Computed values

HSEsol run on Sc2Co2N3Cl3 in P-6m2 (remark: not the ground state) finished: theoretical energy gap = 0.00 eV
SCAN run on rock-salt NbC in Fm-3m (remark: doubtful: it includes the strain energy of another functional's geometry) finished: formation enthalpy = -0.65 eV atom⁻¹; vs experiment: formation enthalpy -138.9 kJ/mol (298 K)
LDA run on tetragonal Bi2OSCl2 in P-4m2, in the Bi2OSBr2 lattice finished: theoretical direct band gap = 1.575 eV
Tersoff (force field) run on zinc-blende beryllium monoxide, (111) plane strained biaxially by +1.6% finished: atomic volume = 7.6 Å³/atom; vs experiment: unstrained BeO (P63mc): volume 6.90 Å³/atom (diffraction)
HSE06@PBE run on Cd2SSe in I212121, -1% biaxial strain in the (001) plane (remark: doubtful: the k-mesh, or the interpolation on it, may be too coarse) finished: theoretical energy gap = 1.61 eV
PBE0@PBE run on vacancy-ordered double perovskite potassium bromoplatinate, [110]–[001] shear strain: +2.4% finished: theoretical direct band gap = 2.806 eV
LDA run on cubic KBaHfNbO6 in F-43m finished: theoretical direct band gap = 2.333 eV
PBEsol run on cubic SrPbTi2O6 in Fm-3m finished: atomic volume = 12.0 Å³/atom
LDA run on FeCoO4, two-dimensional crystal, +2% in-plane biaxial strain (remark: doubtful) finished: spin polarisation in the vicinity of the Fermi level = -10.14 %, strain energy Es = 6.395 meV/atom
GW (G0W0@PBE) run on trigonal CaZnO2 in P3m1 finished: theoretical direct band gap = 3.039 eV
PBE run on AgPSe2 in C2/m finished: atomic volume = 24.4 Å³/atom
GW (G0W0@PBE) run on trigonal Sc2InN3 in P-3m1 finished: theoretical direct band gap = 3.099 eV
PBE run on CdZnS2 in P3m1 finished: lowest q = 0 optical phonon frequency ν_opt (minus sign if imaginary) = 53.13 1/cm
PBE run on rhombohedral ScIn2GaO6 in R3, (0001) plane strained biaxially by +1.5% finished: theoretical energy gap = 2.10 eV
r²SCAN+D3(BJ) run on orthorhombic TaW3S8 in Pmm2, (010) plane strained biaxially by -3% finished: d_max from S to its first coordination shell = 2.426 Å, ε⊥ (normal to the (010) plane) = 0.943 %
HSE06@PBE run on cubic barium zirconium oxide finished: theoretical direct band gap = 5.260 eV; vs experiment: smallest direct gap 5.3 eV (cubic perovskite, Γ-Γ)
MACE-MPA-0+D3(BJ) (machine-learned potential) run on wurtzite cadmium(II) telluride finished: c44 = 8.67 GPa, Poisson's ratio (Voigt–Reuss–Hill average) = 0.376, vL (polycrystal) = 3.021 km/s, vt (polycrystal) = 1.345 km/s, θD from elastic constants = 137.9 K; vs experiment: CdTe (F-43m): Poisson's ratio 0.4, Debye temperature 158 K (from elastic constants, from measured elastic constants); CdTe (zincblende, F-43m): longitudinal speed of sound 3.35 km/s, transverse speed of sound 1.7 km/s (300 K)
PBEsol run on monoclinic Pt7PdGeSi7 in Pm, (001) plane strained biaxially by +1% finished: d_max from Si to its first coordination shell = 2.926 Å, ε⊥ (normal to the (001) plane) = -0.995 %
PBEsol run on monoclinic lanthanum scandium oxide (LaScO3) in P21/m, in the LaYO3 lattice finished: static k value = 21.8; vs experiment: unstrained LaScO3 (Pnma): static permittivity 30 (298 K)
LDA run on InAlO3 in R3c, -0.5% biaxial strain in the (10-10) plane finished: atomic volume = 9.9 Å³/atom
PBE+D3(BJ) run on W4S5Te3 in Cm finished: atomic volume = 20.1 Å³/atom
MACE-MPA-0 (machine-learned potential) run on tetragonal RuNb2N3 in I4/mmm (remark: doubtful: it relaxed to a cell whose proportions differ from the given one's by over 8%) finished: c44 = 44.40 GPa, Poisson's ratio (Voigt–Reuss–Hill average) = 0.379, vL (polycrystal) = 7.453 km/s, vt (polycrystal) = 3.290 km/s, θD from elastic constants = 502.0 K
PBE run on CuAu-I-type GaSb0.5As0.5 finished: atomic volume = 26.8 Å³/atom
LDA run on trigonal Co3Ni4Al4 in P3m1 finished: average DOS within approximately ±0.4 eV of the Fermi level = 0.980 states/eV per atom